According to PBEsol against the same structure, vanadyl trifluoride (Cc) (compare: structure) has a PBEsol energy relative to the lower-energy structure in its trial report of 17 meV per atom.

As measured, Ca2Al2O5 (Ima2) has a density of 3480 kg/m³ (orthorhombic, prepared at 2500 MPa, X-ray density). According to r2SCAN meta-GGA, C2A (Ima2) has a density of 3.50 g/cm3, an E_hull (compound itself excluded from the hull) of -2 meV per atom and a cohesive energy of 6.15 eV atom⁻¹.

When ZnAl2Se4 (I-4) is measured, the volume is 23.58 Å³/atom (diffraction). According to r2SCAN+rVV10, spinel zinc aluminum selenide has an atomic volume of 21 Å³/atom.

According to r2SCAN meta-GGA, PrFeSi (P4/nmm) has a density of 6.21 g/cm3, an E_hull (compound itself excluded from the hull) of 67 meV per atom and a density of states at the Fermi level of 0.68 per eV per atom.

According to r2SCAN meta-GGA, a (010)-oriented surface of Th3Rh (Cmcm) has a surface formation energy of 1.0 J m-2.

According to r2SCAN meta-GGA, Ti2ON2 (Iba2) has a density of 4.43 g/cm3 and a cohesive energy of 6.49 eV atom⁻¹.

At the a calculation of effective masses (r2SCAN on HSE06's structure, without spin-orbit coupling) level, ZnGa2ZrN4 (R3m) shows a lowest hole effective mass in any crystal direction of 0.53 m_0, a hole effective mass in the heaviest direction of 2.08 m_0, a m*_DOS,h of 1.54 m_0, a vertical energy spacing from the valence band edge to the next band below of 0.00 eV and a minimum splitting between the top two valence bands near the VBM of 0.00 eV.

According to VASP (PBE+U), the Ge–Ge complex in GaN has an energy level above the valence-band maximum (VBM) of 1.105 eV, an energy of the luminescence band of 1.89 eV and a radiative capture coefficient C_n of 1.74 10⁻¹³ cm³/s.

According to PBEsol Born-Oppenheimer dynamics with relativistic knock-on kinematics, the Cd knock-out event in GaP at −1% lattice strain has a minimum incident electron energy to displace an atom of 283 keV.

At the PBEsol's harmonic phonons, and in part a learned potential's expansion of a structure that it relaxed and DFT didn't level, 4H-carborundum shows a bandgap shift ΔE_g due to zero-point motion of -189 meV, a band gap renormalization at 300 K relative to the static lattice of -221 meV and a dE_g/dT near 300 K of -0.223 meV/K.

Measurements on CsHgSbSe3 (Cmcm) find a band gap of 1.6 eV (powder, diffuse reflectance). At the HSE06 hybrid DFT level, CsHgSbSe3 (P21/c) shows a calculated min. direct gap of 2.35 eV.

According to our DFT code (PBEsol), Si: the Si(001) surface with 1 N, 3 P and 2 H added, and 3 Si removed, structure 6327b1 has a net change in energy since the start of 0.53 eV.

According to r2SCAN+rVV10, rock salt silver monochloride (Fm-3m) has a magnetic moment per atom of 0.0 μB per atom.

In experiments on Cs2Ag2ZrTe4 (C222), the volume is 35.74 Å³/atom (diffraction). According to r2SCAN+rVV10, Cs2Ag2ZrTe4 (C222) has an atomic volume of 36 Å³/atom.

According to our DFT code (r2SCAN), WS2 with a MoS2 content of 20% and niobium doping of 10^16 cm⁻³, for a growth temperature of 700 °C and an anion share of 1 has a log10 p (cm^-3) of 15.96 and a chemical-potential supersaturation of -1.39 eV.

According to HSE06 hybrid DFT, Tl3PO4 (P63) has a calculated bandgap energy of 3.4 eV.

Experiment gives NaVO3 (C2/c) a formation enthalpy of -1150 kJ/mol. At the r2SCAN meta-GGA level, β-NaVO3 (Pnma) shows a ΔH_f of -2.5 eV atom⁻¹.

At the vdW-DF-cx level, CaGeCl4 (C2/m) shows a ΔH_f of -1.7 eV atom⁻¹.

In the lab, SnO2 (rutile, P42/mnm) shows a cohesive energy of 330 kcal/mol, or 4.77 eV per atom. In the lab, SnO2 (tetragonal, P42/mnm) shows a density of 6.85 g/cm³ (298 K). According to r2SCAN meta-GGA, columbite-type tin(IV) oxide has a density of 7.03 g/cm3, an E_hull (compound itself excluded from the hull) of 17 meV per atom and a cohesive energy of 4.83 eV atom⁻¹.

At the DFT (PBEsol) level, Na4BaO3 (P3m1) shows a calculated min. direct gap of 2.10 eV.

According to r2SCAN meta-GGA, Ba2CuNiN2 (P-1) has a calculated bandgap energy of 0.0 eV.

According to our DFT code (PBEsol), HfO2: polar orthorhombic HfO2 with 1 Al, 1 La and 1 O added, and 2 Hf removed, in charge state −2, structure c0a708 has a net change in energy since the start of -0.76 eV.

At the r2SCAN meta-GGA level, BaLaSnS (Cmcm) shows an atomic volume of 33 Å³/atom.

At the r2SCAN meta-GGA level, CoBe3Al2 (R-3m) shows a density of 3.78 g/cm3, an E_hull (compound itself excluded from the hull) of 16 meV per atom, a cohesive energy of 4.18 eV atom⁻¹ and a density of states at the Fermi level of 0.24 per eV per atom.